formula & symmetry & theory & remark & formation energy [eV/atom] & measured \\
\hline
Co2TiSi & Fm-3m & r2SCANh & - & -0.71 & formation enthalpy = -245.6 kJ/mol (powder, 298 K, high-temperature direct synthesis calorimetry) \\
LiSrAlF6 & P-31c & RPBE & - & -3.47 & - \\
orthorhombic samarium aluminate & - & PBE0 & - & -3.46 & formation enthalpy = -1790 kJ/mol (perovskite, 298 K) \\
molybdenum diiodide (MoI2) & Cmce & AM05 & it relaxed far from the starting structure & -0.39 & formation enthalpy = -105 kJ/mol \\
Mn5Si3-type Y5Si3 & - & PBE & - & -0.73 & - \\
defect chalcopyrite HgGa2S4 & I-4 & revTPSS & - & -0.54 & - \\
NaB15 & Imma & optB86b-vdW & - & -0.06 & - \\
cerium monosilicide (CeSi) & Pnma & revPBE & - & -0.67 & - \\
FeB-type hafnium monosilicide & - & PET-MAD (a learned potential that was trained on r2SCAN), at its own relaxed structure and not DFT's & - & -0.86 & formation enthalpy = -34 kcal/mol, or -0.737 eV/atom (298 K, listed as formation energy) \\
In2BP3O12 & P63/m & r2SCANh & - & -2.35 & - \\
enargite-type copper thiophosphate & - & MS2 & - & -0.22 & - \\
Cr23C6 & Fm-3m & SCAN & - & 0.10 & formation enthalpy = -328.44 kJ/mol (298 K) \\
titanium(III) oxychloride (TiOCl) & Pmmn & r²SCAN & - & -2.64 & formation enthalpy = -180 kcal/mol, or -2.6 eV/atom (298 K) \\
nickel orthotellurate (Ni3TeO6) & R3 & r2SCAN+U & - & -1.26 & formation enthalpy = -1265 kJ/mol (powder, 298 K, transpiration vapour pressure) \\
Mg2GeSe4 & Pnma & PBEsol & - & -0.83 & - \\
AgHf & P4/nmm & r2SCAN0 & - & -0.10 & - \\
neodymium hexaboride (NdB6) & Pm-3m & r2SCAN+rVV10 & - & -0.55 & formation enthalpy = -327 kJ/mol, or -0.484 eV per atom (at 298 K) \\
CuN3 & I41/a & OFR2 & - & 0.59 & formation enthalpy = 279.07 kJ/mol, or 0.72309 eV/atom \\
cubic calcium titanate & Pm-3m & rVV10 & - & -3.31 & CaTiO3 (Pnma): formation enthalpy = -1660.6 kJ/mol (298 K) \\
orthorhombic antimony sulfide & - & OFR2 & - & -0.28 & formation enthalpy = -36 kcal/mol (298 K) \\
K2CeP2O8 & I41/amd & optB88-vdW & - & -2.74 & - \\
orthorhombic lanthanum scandate & - & PBEsol & - & -3.61 & - \\
hexagonal Mn5Si3 & P63/mcm & r2SCAN+D4 & - & -0.41 & formation enthalpy = -48 kcal/mol (D88, 298 K) \\
spinel cadmium ferrite & - & HSE06 & - & -1.55 & formation enthalpy = -1065 kJ/mol (298 K) \\
sodium metaborate (NaBO2) & R-3c & optB86b-vdW & - & -2.38 & formation enthalpy = -234 kcal/mol (polycrystal, 298 K, solution calorimetry) \\
B2 AuSc & - & vdW-DF2 & - & -0.84 & formation enthalpy = -152 kJ/mol \\
Pb2VO2(SeO3)2Cl & P21 & MS2 & - & -1.37 & - \\
indium(III) bromide (InBr3) & C2/m & revPBE & it relaxed far from the starting structure & -0.84 & formation enthalpy = -97.2 kcal/mol (298 K) \\
LaTe3 & Cmcm & B3LYP & it relaxed far from the starting structure & -1.16 & - \\
2H-SnS2 & P-3m1 & vdW-DF-cx & - & -0.45 & formation enthalpy = -154 kJ/mol, or -0.532 eV/atom (298 K) \\
Ga3CuK2Se6 & C2/c & vdW-DF2 & - & -0.83 & - \\
farringtonite trimagnesium phosphate & P21/c & vdW-DF-cx & - & -2.71 & formation enthalpy = -3780.7 kJ/mol, or -3.0142 eV/atom (298 K) \\